DFT results

rev-vdW-DF2 gives Mg3GeO4 (Cm, monoclinic) a V/N of 10.9 A^3/atom. LDA predicts that CuInCl4 (C2/m, monoclinic) has a V/N of 21.2 A^3/atom. PET-OMat-S+D3(BJ) (machine-learned potential) gives cadmium sulfide (P6_3mc, hexagonal) (pressure: 1 GPa) a V/N of 24.8 A^3/atom. When CdS (F-43m) at ambient pressure is measured, the volume is 24.81 Å³/atom (diffraction). PBE+U gives ilmenite-type cobalt metastannate a V/N of 11.8 A^3/atom. PET-OMAD-S (machine-learned potential) predicts that CuGaBTe4 (I-4) (-1% uniaxial strain along [001]) has a V/N of 25.0 A^3/atom. PET-OMat-S (machine-learned potential) predicts that Pd2RuPtSi8 (Pmm2, orthorhombic) has a V/N of 15.9 A^3/atom. r2SCAN predicts that Cr3CuN (Pm-3m) (remark: doubtful: a missing or small moment may come from starting with too little spin, or none) has a V/N of 10.6 A^3/atom. PET-OMat-S (machine-learned potential) gives W3MoO12 (Pmm2) a V/N of 14.3 A^3/atom. r2SCAN gives NaTe2O6 (Fd-3m) a V/N of 15.4 A^3/atom. PBEsol predicts that ordered TiGe0.25Si1.75 (C2, monoclinic) (under uniaxial strain of -3.6% in the [010] direction) has a V/N of 13.6 A^3/atom. PBE predicts that AgCu3Ni2Sn2 (Amm2, orthorhombic) (pressure: 16 GPa) has a V/N of 13.4 A^3/atom. WC predicts that CsCl-type thallium chloride has a V/N of 26.3 A^3/atom. Measurements on TlCl (Pm-3m) find a volume of 29.68 Å³/atom (diffraction). MACE-MPA-0 (machine-learned potential) predicts that HfTi2SiO8 (Pmm2, orthorhombic) has a V/N of 11.7 A^3/atom. SevenNet-l3i5 (machine-learned potential) gives CoPd3 (P4/mmm) (at 4 GPa) a V/N of 14.2 A^3/atom. PET-OMat-S (machine-learned potential) predicts that ordered In0.75Ga0.25Te0.875S0.125 (Amm2, orthorhombic) (under uniaxial strain of -1% in the [100] direction) has a V/N of 31.6 A^3/atom. PBE+D3(BJ) gives ordered In0.25Ga0.75Se0.5S0.5 (P3m1, trigonal) ((10-10)-plane biaxial strain: +2.4%) a V/N of 25.1 A^3/atom. LDA predicts that Cs2CdS2O6 (R-3m, rhombohedral) has a V/N of 16.4 A^3/atom. LDA gives tantalum pentoxide (Cmmm, orthorhombic) ((010)-plane biaxial strain: -1.5%) a V/N of 13.3 A^3/atom. Measurements on unstrained Ta2O5 (Pmmm) find a volume of 12.73 Å³/atom (diffraction). LDA gives Mo3ReS8 (Imm2, orthorhombic) (under uniaxial strain of -1.2% in the [100] direction) a V/N of 16.6 A^3/atom. MACE-MPA-0 (machine-learned potential) gives Ag5CuSn2 (Pmm2, orthorhombic) (under uniaxial strain of -3% in the [100] direction) a V/N of 18.5 A^3/atom. SevenNet-0 (machine-learned potential) gives Ti3Ni3Al2 (Pm, monoclinic) ((001)-plane biaxial strain: -1%) a V/N of 13.5 A^3/atom. GFN1-xTB (tight binding) gives ordered GaSb0.25P0.75 (P-43m, cubic) a V/N of 23.9 A^3/atom. MACE-MPA-0 (machine-learned potential) gives BaSrRuPbO6 (I-4, tetragonal) a V/N of 15.3 A^3/atom. PBEsol predicts that V2Se5 (Pbam, orthorhombic) (pressure: 3 GPa) has a V/N of 20.9 A^3/atom.